Calculated properties

r2SCAN gives Ag$_{3}$In$_{5}$Sn$_{3}$Sb (Amm2) a DOS near E$_{F}$ (about ±0.4 eV) of 0.402 states/eV per atom.

PBEsol predicts that HfTi$_{3}$Si$_{2}$Ge$_{2}$ (Pm) has a DOS near E$_{F}$ (about ±0.2 eV) of 0.298 states/eV per atom.

PBEsol0 gives Al$_{3}$PAs$_{2}$ (Imm2) a calculated E$_{gap}$ of 2.86 eV.

PBE gives MgS2 (P63/mmc) a formation energy from the elements of -0.84 eV per atom.

r2SCAN gives Cu$_{2}$In$_{3}$Sn (Amm2) (at p = 1.5 GPa) an average volume per atom of 20.4 Å3/atom.

SevenNet-0 (machine-learned potential) gives gold (Fm$\bar{3}$m) (+4.5% equibiaxial strain in (001)) a total energy per atom referenced to zero strain of 7.640 meV/atom and a mean in-plane stress (negative in compression) of 1.460 GPa.

r2SCAN gives TiAu (Pm-3m) (on the lattice of TiPd) a DOS near E$_{F}$ (about ±0.2 eV) of 0.726 states/eV per atom, a mean carrier speed at the Fermi energy of 3.699 10⁵ m/s, a spin polarisation near the Fermi level of 14.27 % and a largest single-site spin moment (m$_{max}$) of 0.783 Bohr magnetons. When unstrained TiAu (orthorhombic Pmma) is measured, the ordered moment is 0.15 μB (for Ti, neutron diffraction).

PBEsol gives In$_{2}$TeS (Fmmm) (at p = 2 GPa) a largest Te–ligand distance in the first coordination shell of 2.806 Å and a relative volume change of -7.597 %.

PBEsol gives Cd$_{3}$Ga$_{8}$ (Immm) (remark: doubtful: it relaxed to a cell whose proportions differ from the given one's by over 8%) a DOS near E$_{F}$ (about ±0.4 eV) of 0.359 states/eV per atom.

r²SCAN+rVV10 gives tantalum(IV) telluride (P6$_{3}$mc) a DOS near E$_{F}$ (about ±0.4 eV) of 0.653 states/eV per atom.

PBEsol+SOC predicts that a freestanding sheet of PtPdSe$_{2}$S$_{2}$ (uniaxial strain of +1.5% parallel to the shortest primitive vector, no Poisson relaxation) (remark: doubtful) has a conduction band minimum below the vacuum level of 4.56 eV.

PET-OMat-S+D3(BJ) (machine-learned potential) predicts that HgClI (P$\bar{4}$m2) has a formation energy from the elements of -0.68 eV per atom.

PBE predicts that cubic HfO2 (Fm-3m) (at 8 GPa) has an average volume per atom of 10.6 Å3/atom. When HfO2 (Fm-3m) at ambient pressure is measured, the volume is 11.15 Å³/atom (diffraction).

rVV10 gives Pb3HfTi2S9 (Cmmm) (remark: doubtful: it includes the strain energy of another functional's geometry) a formation energy from the elements of -0.99 eV per atom.

PBE gives Sr$_{2}$HgMoO$_{6}$ (Fm$\bar{3}$m) (at p = 7.5 GPa) a calculated smallest direct gap of 1.723 eV.

PBE predicts that Co$_{2}$GeSi$_{2}$ (I4/mmm) has a DOS near E$_{F}$ (about ±0.2 eV) of 0.705 states/eV per atom.